Computed values

1. tetragonal Sc2CoAl8 (space group #123): MACE-MPA-0 (machine-learned potential) arithmetic mean of the Voigt and Reuss shear moduli 68.48 GPa, modulus of elasticity (Hill average) 168.4 GPa, c11 185.0 GPa, c12 57.30 GPa, c13 67.03 GPa, c33 183.0 GPa
2. RhCuAl2 (space group P4/mmm): LDA bulk modulus B 176 GPa
3. ZrO2 (space group P42/nmc), +1% biaxial strain in the (100) plane: GGA-PBEsol (remark: without LO-TO splitting) highest optical phonon frequency at Γ 637 1/cm; vs observed: unstrained ZrO2 (tetragonal, P42/nmc): highest zone-centre phonon 648 cm⁻¹ (powder, Raman spectroscopy)
4. CuCo2Al3 (space group P4/mmm): LDA (remark: doubtful: it includes the strain energy of another functional's geometry) ΔE_f -0.51 eV per atom
5. TiAl3-type VPt3, uniaxially strained by +1.5% along [110], zero transverse strain: r²SCAN ⟨d_NN⟩ 2.730 Å, shortest center-to-vertex distance in the V coordination polyhedron 2.730 Å, longest V–neighbour distance in the first coordination sphere 2.773 Å
6. trigonal La3LuS6 (space group #156): r²SCAN volume per atom 25.7 Å³/atom
7. rhombohedral MoGeO2 (space group #166), -2% [11-20] uniaxial strain: HSE12s lowest optical-branch frequency at the BZ center (negative for an imaginary mode) 84.55 1/cm
8. NbS2 (space group R-3m): r²SCAN+rVV10 lowest optical-branch frequency at the BZ center (negative for an imaginary mode) 217.9 1/cm
9. orthorhombic Mg6La4AgAu (space group #42): HSE volume per atom 27.2 Å³/atom
10. Pb4GeSn3 (space group Cmm2), +2.4% uniaxial strain along [001]: HSE theoretical band gap 0.00 eV
11. tetragonal ZrMoSi6 (space group #123), lattice parameters set to ZrMoAl6 values: LDA net magnetization 0.00 μ_B/atom
12. monoclinic Cs3La3S3Te2Se (space group #8): GGA-PBEsol ε_s 13.5
13. tetragonal LiCa2SbO (space group #123): MACE-MPA-0 (machine-learned potential) bulk modulus B 57 GPa
14. tetragonal LiCa2PSe (space group #123), -4.5% biaxial strain in (001), no Poisson relaxation: LAK E_strained − E_unstrained 52.58 meV per atom, average in-plane stress (tensile positive) -7.737 GPa
15. BaAuSnGe2 (space group I4mm): r²SCAN volume per atom 24.8 Å³/atom
16. Mg2SnSiN4 (space group I-42m), at 5 GPa: r²SCAN theoretical band gap 2.02 eV
17. lithium niobate-type ZnGeO3, applied [1-100]–[11-20] shear of +5.4%: r²SCAN (remark: without LO-TO splitting) highest optical phonon frequency at Γ 757 1/cm
18. tetragonal Rb2CdF2I2 (space group #139): HSE (remark: without LO-TO splitting) highest optical phonon frequency at Γ 195 1/cm
19. cubic LuCu4In (space group #216), +3.6% biaxial strain in (001), no Poisson relaxation: r²SCAN+SOC density of states N(E) averaged over approximately E_F ± 0.2 eV 0.116 states/eV per atom, E_strained − E_unstrained 30.26 meV per atom, average in-plane stress (tensile positive) 8.200 GPa
20. tetragonal KHCl2 (space group #140): GGA-PBEsol lowest optical-branch frequency at the BZ center (negative for an imaginary mode) 57.63 1/cm, mean high-frequency relative permittivity 2.599, static refractive index n(0) averaged over directions 1.612, birefringence Δn (n_e − n_o) -0.141
21. MgScRh (space group P-62m): MACE-MPA-0 (machine-learned potential) bulk modulus B 90 GPa
22. monoclinic Hf2ZrMoSe8 (space group #12): HISS (remark: not the ground state) largest on-site spin moment 1.988 μ_B
23. orthorhombic In3ScAl2Sb6 (space group #25): r²SCAN lowest optical-branch frequency at the BZ center (negative for an imaginary mode) 30.68 1/cm
24. monoclinic Ag2Ga2S3Te (space group #5), +3% biaxial strain in (001), no Poisson relaxation: LDA theoretical minimum vertical band gap 0.386 eV